monoclinic Ag3C6K2Na [C2/m]
functional: MACE-MPA-0 (machine-learned potential)
B_0: 35 GPa

Na2GeI4 [I4/mmm]
functional: r²SCAN
V/N: 39.4 Å^3/atom

wurtzite-stannite Cu2HgSe4Si
functional: WC
remark: doubtful: it includes the strain energy of another functional's geometry
formation energy per atom: -0.26 eV/atom

tetragonal Ge2Ti5Zn [I4/mmm]
functional: r²SCAN
V/N: 15.9 Å^3/atom

tetragonal IrSe2 [P42/mnm]
functional: LDA (VWN)
N(E) within ~0.2 eV of E_F: 1.111 states/eV per atom

tetragonal CS2 [P42/mnm]
functional: rVV10
effective mass of electrons: 1.03 m0

hexagonal B3ReU [P63/mmc]
functional: MACE-MPA-0 (machine-learned potential)
remark: without LO-TO splitting
top zone-centre optical mode: 868 cm-1

tetragonal Cl6Cs2HgPb [P4/mmm], ordered P4/mmm structure with 33% unlike-atom pairs
functional: r2SCAN0
remark: doubtful: it includes the strain energy of another functional's geometry
energy per atom referenced to the Fm-3m atomic arrangement: 0.898 meV per atom

BaSr2AlO4F [I4/mcm]
functional: HSE
V/N: 14.8 Å^3/atom

Sn2SeTe [Cm], +1% uniaxial strain along [100]
functional: rev-vdW-DF2
V/N: 30.2 Å^3/atom

trigonal AlN2Ti [P3m1]
functional: GGA-PBEsol
V/N: 11.3 Å^3/atom

cubic Mn3Sn [Fm-3m], -4.5% uniaxial strain parallel to [001]
functional: GGA-PBEsol
remark: not the ground state; doubtful
crystallographic density D_x: 9.014 g/cc
average nearest-neighbor distance: 2.571 Å
minimum distance from Mn to its nearest neighbors: 2.571 Å
maximum first-shell Mn–neighbour separation r_max: 2.571 Å
mean transverse strain ε_trans: -0.037 %

D0a NbNi3
functional: AM05
formation energy per atom: -0.31 eV/atom
measured: formation enthalpy -130 kJ/mol, or -0.33 eV per atom (give or take 0.049, by calorimetry)

tetragonal AgAlCd2S4 [I-42m]
functional: PET-MAD-S 1.6+D3(BJ) (machine-learned potential)
elastic stiffness c44: 25.21 GPa
Poisson's ratio (Voigt–Reuss–Hill average): 0.375
v_L (polycrystal): 4.475 km s⁻¹
v_t (polycrystal): 2.001 km s⁻¹
Θ_D (elastic): 236.8 K

trigonal HfS2Se2Sn [P-3m1]
functional: r2SCAN+D3(BJ)
effective mass of electrons: 0.47 m0

rhombohedral Fe3IrSc2 [R-3m], parallel spin alignment
functional: v2-sregTM
magnetic moment per atom: 0.92 μB per atom

orthorhombic Mo3Nb4Ru [Pmmm]
functional: revTPSS
remark: doubtful: it includes the strain energy of another functional's geometry
formation energy per atom: -0.20 eV/atom

tetragonal Cu8Ni2RhRu [I4/mmm]
functional: MACE-MPA-0 (machine-learned potential)
V/N: 12.2 Å^3/atom

cubic Co4IrTa [F-43m], +0.75% isotropic strain within the (001) plane
functional: DFT-LDA
magnetic moment per atom: 0.61 μB per atom

rhombohedral AgCu4Ru2 [R3m], +1.5% isotropic strain within the (0001) plane
functional: PET-OMAD-S (machine-learned potential)
strain energy: 6.681 meV per atom
mean biaxial stress (tension positive): 5.323 GPa

rhombohedral CsCuF6 [R-3]
functional: r²SCAN
formation energy per atom: -1.65 eV/atom

trigonal AsBiRb2Sn2 [P3m1]
functional: SevenNet-l3i5 (machine-learned potential)
B_0: 16 GPa

AlB2-type B2Mo, -3% isotropic strain within the (11-20) plane
functional: HSE
V/N: 8.3 Å^3/atom
measured: unstrained B2Mo (P6/mmm): volume 8.27 Å³/atom (diffraction)

C3H3IO2 [Cmce], at 1.5 GPa
functional: r2SCAN+D3(BJ)
V/N: 12.0 Å^3/atom
measured: C3H3IO2 (Cmce) at ambient pressure: volume 13.97 Å³/atom (213 K, diffraction)